Calculated properties

- LiBeAs (P4/nmm), (001) surface, 12.1 Å film: PBEsol+D3(BJ) ionization potential 3.15 eV
- dicobalt silicate (No. 141): PBE DOS within ~0.4 eV of E$_{F}$ 0.594 states/eV per atom, spin polarisation in the vicinity of the Fermi level -98.92 %, maximum local spin moment 2.522 Bohr magnetons; vs lab value: Co2SiO4 (orthorhombic, Pnma): ordered moment 3.3 μB (for Co, 4.2 K)
- ordered Zn$_{0.75}$Cd$_{0.25}$Se$_{0.5}$S$_{0.25}$Te$_{0.25}$ (No. 25): r²SCAN (remark: doubtful) direction-averaged hole mass m$_{h}$ (harmonic mean) 0.282 mₑ
- elpasolite Cs2KScCl6 (Fm-3m), (110) surface, 7.8 Å film: PBE average nearest-neighbor distance 2.758 Å, extent of the slab's atomic coordinates along the surface normal 6.726 Å, minimum nearest-neighbour distance 2.424 Å
- lanthanum yttriate (No. 11): PBE minimum nearest-neighbour distance 2.233 Å
- L12 Ni$_{3}$Mn(111), 6.1 Å film: PET-OMat-S (machine-learned potential) surface energy 2.06 J/m²
- diantimony triselenide (No. 62), two-dimensional crystal, 2 layers: PBE+D3 calculated electronic band gap 0.73 eV; vs lab value: bulk Sb2Se3 (orthorhombic, Pnma): band gap 1.2 eV (0 K, approximate)
- Janus SnSSe, two-dimensional crystal, 2 layers: SCAN (remark: doubtful) conduction band minimum below the vacuum level 5.62 eV
- Mg$_{2}$GeZnO$_{4}$ (No. 10): MACE-MPA-0 (machine-learned potential) G$_{Hill}$ 47.14 GPa, E$_{VRH}$ 126.3 GPa, highest zone-center phonon frequency of the computed cell 501.9 cm⁻¹, Poisson's ratio (Voigt–Reuss–Hill average) 0.339, aggregate compressional wave velocity V$_{P}$ 6.365 km/s, transverse acoustic velocity v$_{T}$ in polycrystalline form 3.139 km/s
- wurtzite indium monophosphide(11$\bar{2}$0), 6.3 Å film: PBE calculated minimum direct energy gap 1.470 eV; vs lab value: InP (P63mc): band gap 1.42 eV (nanostructure, 300 K, photoluminescence)
- HfZr2Si3O12 (P2): PBE (remark: doubtful: it includes the strain energy of another functional's geometry) formation energy from the elements -3.02 eV/atom
- titanium ruthenium oxide TiRuO$_{4}$ (No. 65), (010) surface, 13.2 Å film: PBEsol net spin moment 0.13 Bohr magnetons per atom
- Sr2CoH6 (Fm-3m), (111) surface, 17.2 Å film: PBE E$_{vac}$ − E$_{F}$ 1.28 eV
- α-elemental gallium: optB86b-vdW DOS within ~0.2 eV of E$_{F}$ 0.217 states/eV per atom
- cadmium indium aluminum oxide CdInAlO$_{4}$ (No. 160), point defect Sn$_{\mathrm{Al}}$, 1 in 4: PBEsol calculated maximum gap around the Fermi energy 0.712 eV, calculated HOMO-LUMO energy gap ΔE$_{HL}$ 0.000 eV
- ordered Zr$_{0.5}$Ti$_{0.5}$Si(010) (No. 31), 13.5 Å film: PBEsol DOS within ~0.2 eV of E$_{F}$ 0.573 states/eV per atom
- hexagonal close-packed elemental ruthenium, neutral point defect C$_{\mathrm{i}}$, 36-atom cell, from the pure elements: PBEsol E$_{f}$ 1.73 eV
- ordered Hf$_{0.75}$Ti$_{0.25}$O$_{2}$(001) (No. 71), 10.1 Å film: optB88-vdW conduction band minimum below the vacuum level 5.44 eV
- ordered In$_{0.2}$Ga$_{0.8}$As(100) (No. 44), 6.2 Å film: WC ionization potential 4.97 eV
- CaTiO$_{2}$Te (No. 156): r²SCAN (remark: doubtful: it includes the strain energy of another functional's geometry) formation energy from the elements -2.48 eV/atom
- hcp Li (P63/mmc): PW91 DOS within ~0.4 eV of E$_{F}$ 0.463 states/eV per atom
- calcium nitride chloride (No. 166), point defect Ge$_{\mathrm{N}}$, 1 in 7: PBEsol substitution energy E$_{sub}$ 3.68 eV
- dreyerite (bismuth vanadium tetraoxide), (110) surface, 10.3 Å film: HSEsol conduction band minimum below the vacuum level 4.89 eV
- ordered Ba$_{0.5}$Sr$_{0.5}$Ti$_{0.5}$Zr$_{0.5}$O$_{3}$ (No. 216), point defect Bi$_{\mathrm{Ti}}$, 1 in 4: PBEsol calculated maximum gap around the Fermi energy 1.046 eV, calculated HOMO-LUMO energy gap ΔE$_{HL}$ 0.000 eV